| Crystal | Space group | Case | Theory | Result | experiment |
|---|---|---|---|---|---|
| AsCd2In4P7Sn2 | Cm | - | HSE06 hybrid DFT | calculated band gap 0.9 eV | - |
| CsHf3Sb5 | P6/mmm | - | r2SCAN meta-GGA | mass density 7.32 g cm⁻³; energy relative to competing phases 125 meV/atom; cohesive energy per atom 4.06 eV/atom; N(EF) 0.56 per eV per atom | - |
| SnS | P213 | - | HSE06 hybrid DFT | calculated band gap 2.1 eV | SnS (orthorhombic, Pnma): band gap = 1.08 eV (single crystal, 300 K, indirect, optical absorption) |
| In2KSe4Tl | I422 | temperature: 600, bands: hse06, carriers: electrons, doping: 19 | strained cells' levels (r2SCAN, without spin-orbit coupling) | deformation potential Ξ of the conduction band 1.7 eV | - |
| GeHgLi2Te4 | I-42m | temperature: 600, bands: hse06, carriers: electrons, doping: 19 | perturbation theory (r2SCAN) | high-frequency dielectric constant used as input to AMSET 8.5 | - |
| magnesium aluminium oxide spinel | Fd-3m | - | DD-RSH-CAM | calculated DD-RSH-CAM Eg(min. direct) − Eg(fundamental) 0.00 eV | - |
| divanadium pentoxide | P4_2/mbc | - | HSE06 hybrid DFT | calculated band gap 2.7 eV | V2O5 (orthorhombic Pmmn): optical gap = 2.08 eV (powder, 300 K, UV-vis diffuse reflectance) |
| Ac2Ge2O7(001) surface | P-1 | - | r2SCAN meta-GGA | surface energy 0.8 J/m² | - |
| AsHgI3Zn2 | Pmm2 | - | HSE06 hybrid DFT | calculated band gap 1.8 eV | - |
| LiCa2Al | Fm-3m | - | phonons alone in r2SCAN, at 300 K | r2SCAN electron mean free path at 300 K, including any spin-orbit correction 6.9 nm; ρph(300 K) from r2SCAN with any SOC correction 55.59 μΩ cm | - |
| S4Sc3 | Cmmm | - | r2SCAN, from the Fermi surface | average plasma frequency ωp 3.70 eV | - |
| gallium orthovanadate | P-1 | - | r2SCAN with the gap of HSE06, with independent particles | extinction coefficient k of the film at 193 nm 1.13; refractive index n of the film at 193 nm 2.24 | - |
| AsB2O6Rb | R-3 | - | r2SCAN meta-GGA | bulk modulus K 74 GPa | - |
| LaO4Sr3 | Pm-3m | - | r2SCAN, for the best-conducting or the mean polarisation | photon energy at which the imaginary part of the interband dielectric function reaches 1 (highest-conductivity polarization or polarization average) 0.79 eV; first plasmon energy Ep (best-conducting or mean polarisation) 1.80 eV | - |
| gamma-N3Nb4 | I4/mmm | - | r2SCAN meta-GGA | mass density 8.25 g cm⁻³; energy relative to competing phases 80 meV/atom; cohesive energy per atom 6.86 eV/atom; N(EF) 0.35 per eV per atom | NbN0.75 (alloy, γ, I4/mmm): density = 8.32 g/cm³ (pycnometric) |
| filled skutterudite BaP12Ru4 | - | - | r2SCAN meta-GGA | net transport spin polarization along the majority-spin direction 0.00 %; ħω_p (minimum over directions) 1.73 eV; maximum plasma frequency over all directions 1.73 eV; resistivity scaling figure of merit ρ0 × λ 56.5 10⁻¹⁶ Ω m²; ρλ along the best axis 56.5 10⁻¹⁶ Ω m²; resistivity–mean free path product along the least favorable axis 56.5 10⁻¹⁶ Ω m² | - |